TiHfSr2O6 (I4/m)
functional: PBEsol
remark: doubtful
average electron effective mass: 0.76 m₀

KBa4P3O (I4/mcm)
functional: PBE
calculated density: 4.295 g/cc
mean nearest-neighbour distance: 2.677 Å
lattice constant a: 8.262 Å
unit-cell edge length c: 15.80 Å
average distance from the P site to its first coordination shell: 3.545 Å

PdCoFe2 (P4/mmm), strained +4.5% in shear between [100] and [001]
functional: SevenNet-0 (machine-learned potential)
elastic strain energy: 6.850 meV/atom
σ_shear: 3.879 GPa

GaAl3O6 (R3), +4.5% uniaxial strain along [0001]
functional: PW91
calculated smallest valence-to-conduction band gap at the same k-point: 4.513 eV
experiment: GaAl3O6 (alloy, R-3c): band gap = 7.88 eV (film, XPS energy-loss onset)

NiMnF4 (P4/nbm)
functional: optB86b-vdW
maximum spin magnetic moment on a single atom: 4.460 μB

Nb2Ta2TiN5 (C2/m), (001) in-plane biaxial strain of +1%, no out-of-plane cell relaxation
functional: PBE
calculated bandgap energy: 0.00 eV

Mo2W2S3Se5 (P3m1), at 4 GPa
functional: PBE+D3(BJ)
ε_s: 14.6

HfZrWSe6 (P3m1)
functional: rev-vdW-DF2
calculated bandgap energy: 0.00 eV

scandium aluminate (ScAlO3) (C2/m), uniaxial strain ∥ [100]: -0.75%
functional: rigid-ion Morse (force field)
elastic strain energy: 0.382 meV/atom
uniaxial normal stress (compression negative): -1.498 GPa

In3AlP4 (P3m1)
functional: GFN1-xTB (tight binding)
VRH shear modulus G: 26.75 GPa
E_VRH: 70.95 GPa
elastic constant C11: 104.5 GPa
elastic constant C12: 50.52 GPa
elastic constant C13: 42.59 GPa
elastic constant C33: 132.5 GPa

SnGe2O6 (C2), +2% biaxial strain in the (010) plane
functional: LDA
remark: doubtful: it relaxed to a cell whose proportions differ from the given one's by over 8%
V/N: 13.5 A^3/atom

Zr2SnBaO6 (Pmm2)
functional: SevenNet-l3i5 (machine-learned potential)
heat of formation: -2.80 eV/atom

WSTe (P-6m2)
functional: PBE
remark: doubtful: it includes the strain energy of another functional's geometry
heat of formation: -0.29 eV/atom

norsethite MgBaC2O6 (R-3m), +1.5% (10-10) biaxial strain
functional: PET-OMAD-S (machine-learned potential)
V/N: 12.3 A^3/atom
experiment: unstrained MgBaC2O6 (R-3m): volume = 12.21 Å³/atom (diffraction)

vanadium monoselenide (VSe) (P63/mmc)
functional: PBEsol
calculated density: 6.439 g/cc
mean nearest-neighbour distance: 2.559 Å
lattice constant a: 3.660 Å
unit-cell edge length c: 5.777 Å
minimum V–neighbor distance d_min: 2.559 Å
experiment: a = 3.66, c = 5.95 Å (NiAs type, 298 K)

TiSSe (P3m1)
functional: rev-vdW-DF2
elastic constant C13: 12.17 GPa
elastic constant C33: 42.35 GPa
elastic constant C44: 14.00 GPa

InGa6N7 (R-3m)
functional: PBEsol
V/N: 9.9 A^3/atom

ordered In0.8Al0.2P (Cm)
functional: PBEsol
hole effective mass (harmonic mean over directions): 0.177 m₀

In3NSb2 (Immm)
functional: PBE
DOS near E_F (about ±0.2 eV): 0.346 states/eV per atom

ordered W0.25Mo0.75Te2 (Pmm2), strained +1.5% in shear between [010] and [001]
functional: LDA
elastic strain energy: 0.486 meV/atom
σ_shear: 0.417 GPa

B2NP (Cmm2), at 1.5 GPa
functional: PET-OMAD-S+D3(BJ) (machine-learned potential)
remark: without LO-TO splitting
highest optical phonon frequency at Γ: 1226 1/cm

VNi3SrO8 (R-3m)
functional: PBE+U
V/N: 13.2 A^3/atom

ordered Ta0.5Nb0.5O2 (P21/c)
functional: PBEsol
heat of formation: -2.65 eV/atom

potassium magnesium hydride (KMgH3) (Pm-3m), +0.75% (001) biaxial strain
functional: HSEsol
calculated smallest valence-to-conduction band gap at the same k-point: 5.765 eV

Ti2SiGeO8 (Immm), +0.5% (001) biaxial strain
functional: HSE06
calculated bandgap energy: 2.79 eV

TaCrN2 (R-3m)
functional: PET-OMat-S (machine-learned potential)
V/N: 9.7 A^3/atom

ordered AlP0.8Sb0.2 (Imm2)
functional: GFN1-xTB (tight binding)
Debye temperature from elastic constants: 408.3 K

ordered In0.5Ga0.5N (P-4m2), -1% (001) biaxial strain
functional: r2SCAN
elastic strain energy: 1.757 meV/atom
mean biaxial stress (tension positive): -2.051 GPa

Ga3In4As7 (R3m), R3m site ordering, fraction of unlike pairs = 14%
functional: SevenNet-l3i5 (machine-learned potential)
energy difference ΔE with respect to the R3m arrangement having 29% dissimilar-atom pairs: 0.681 meV/atom

Zn3SeTe2 (Imm2)
functional: LDA
compression modulus: 60 GPa

Ta2WTiSi4 (Pmm2)
functional: PBE
V/N: 15.5 A^3/atom

fcc scandium
functional: r2SCAN
DOS near E_F (about ±0.2 eV): 1.926 states/eV per atom
average Fermi velocity: 2.742 10⁵ m/s
VRH shear modulus G: 17.46 GPa
E_VRH: 47.02 GPa
elastic constant C11: 61.86 GPa
elastic constant C12: 45.84 GPa
experiment: Sc (hcp, P63/mmc): Young's modulus = 75.5 GPa; Sc (α, hcp, P63/mmc): shear modulus = 29.4 GPa (300 K)